Simulation summary

DFT-PBEsol predicts that a 2D slab of BiSbS₃ (remark: doubtful) has an electron affinity (EA) of 5.26 eV.
Experimentally, unstrained Fe2Y (MgCu2 type, Fd-3m) has an ordered moment of 1.77 μB (for Fe). DFT-PBE gives C15 Fe₂Y (-1.5% biaxial strain in the (111) plane) a density of states within about 0.2 eV of the Fermi energy of 1.025 states/eV per atom, a spin polarisation of the electronic states near the Fermi level of -3.76 %, a largest single-site spin moment (m_max) of 1.895 μB, an energy relative to the unstrained structure of 3.856 meV per atom and an avg. in-plane stress (+ = tension) of -2.711 GPa.
In the lab, Cu3Au (Pm-3m) shows a volume of 13.08 Å³/atom (diffraction). DFT-PBE predicts that L12 Cu₃Au has a V/N of 13.4 A^3/atom.
SevenNet-0 (machine-learned potential) predicts that LaGdO₃ [P3m1, trigonal] has a C44 of 52.96 GPa, a Poisson's ratio (Voigt–Reuss–Hill average) of 0.387, a longitudinal wave velocity of the polycrystalline aggregate of 4.597 km/s, an isotropic aggregate V_S of 1.975 km/s and a Debye temperature (elastic) of 266.2 K.
PET-OMat-S (machine-learned potential) gives V3W4N7 [P3m1] (-1.6% uniaxial strain along [0001]) an energy relative to the unstrained structure of 4.480 meV per atom and an axial stress under uniaxial loading (tensile positive) of -9.423 GPa.
DFT-PBEsol gives MgSrS₂ [P4/mmm, tetragonal] an effective mass of electrons of 0.19 m_e.
DFT-PBEsol predicts that GaAl2N3 [C222] (+3% biaxial strain in the (100) plane) has a V/N of 11.0 A^3/atom.
SevenNet-l3i5 (machine-learned potential) predicts that epsilon-zirconium(II) hydride has a Hill shear modulus of 17.77 GPa, an E_VRH of 51.13 GPa, a C11 of 194.2 GPa, a C12 of 128.6 GPa, a C13 of 122.6 GPa and a C33 of 146.6 GPa.
vdW-DF-cx predicts that Sn₄C₃Ge [P3m1, trigonal] has a V/N of 19.3 A^3/atom.
Measurements on Fe2MoB4 (Immm) find a = 2.987, b = 3.097, c = 12.75 Å (single crystal, 293 K, single-crystal X-ray diffraction, on the paper's own axes). DFT-PBEsol gives Fe₂MoB₄ [Immm, orthorhombic] a lattice parameter along the a axis of 2.964 Å, a cell length b of 3.068 Å, a lattice constant c of 12.52 Å, a density of 7.317 g cm⁻³, an average nearest-neighbor distance ⟨d_NN⟩ of 1.934 Å and a shortest bond length from B to its first coordination sphere of 1.780 Å.
DFT-PBE gives TiNiZn2 [P4/mmm] a density of states within about 0.2 eV of the Fermi energy of 0.861 states/eV per atom and an average band velocity magnitude at E_F of 3.343 10⁵ m/s.
revTPSS gives CoFe₂Mn [P6̄m2, hexagonal] (remark: doubtful) a density of states within about 0.2 eV of the Fermi energy of 1.074 states/eV per atom, an average band velocity magnitude at E_F of 2.949 10⁵ m/s, a spin polarisation of the electronic states near the Fermi level of -15.77 % and a largest single-site spin moment (m_max) of 1.425 μB.
PBE+D3(BJ) gives Al4PSb3 [P-4m2] a calculated lowest direct band-gap energy E_dir of 0.805 eV.
DFT-PBE gives Cd₂SeSO₈ [Amm2, orthorhombic] a V/N of 14.5 A^3/atom.
PBE0 gives dirubidium telluride (Rb₂Te) [Fm3̄m, cubic] (on the lattice of Rb2Se) a calculated lowest direct band-gap energy E_dir of 4.221 eV.
PBE0@PBE predicts that LiNaSe [F4̄3m, cubic] (-0.75% biaxial strain in the (001) plane) has a calculated lowest direct band-gap energy E_dir of 4.071 eV.
optB88-vdW predicts that Mg₂AgAu [Pmm2, orthorhombic] (on the lattice of AuAgCd2) has a DOS at the Fermi level of 0.282 states/eV per atom and an average band velocity magnitude at E_F of 12.64 10⁵ m/s.
DFT-PBE gives lead diselenite (PbSe₂O₅) [P2₁/c, monoclinic] (-0.5% uniaxial strain along [010]) a calculated energy band gap of 3.18 eV.
DFT (LDA) predicts that LaLuTa2O8 [C2] (remark: doubtful: it includes the strain energy of another functional's geometry) has a formation enthalpy of -3.60 eV per atom.
DFT-r2SCAN gives TaWCSi [R3m, rhombohedral] a formation enthalpy of -0.10 eV per atom.
DFT-PBEsol gives R8 Si [R-3] (+1% biaxial strain in the (0001) plane, other dimensions held) an average nearest-neighbor distance ⟨d_NN⟩ of 2.369 Å, a shortest bond length from Si to its first coordination sphere of 2.365 Å and a maximum first-shell bond length around silicon of 2.424 Å.
Experimentally, Pt3Mn (Pm-3m) has a volume of 14.83 Å³/atom (diffraction). AM05 gives Pt₃Mn [P4/mmm, tetragonal] (remark: not the ground state) a V/N of 14.4 A^3/atom.
DFT-PBEsol gives Zn₂LiO₃ [C2/c, monoclinic] (-1.6% uniaxial strain along [010]) an energy relative to the unstrained structure of 0.701 meV per atom and an axial stress under uniaxial loading (tensile positive) of -1.723 GPa.
In experiments on Ni (Fm-3m), the saturation moment per atom is 0.62 μB (experimental value quoted from the CRC Handbook). DFT (LDA) predicts that hcp Ni [P63/mmc] has a total magnetic moment per atom of 0.63 μ_B/atom.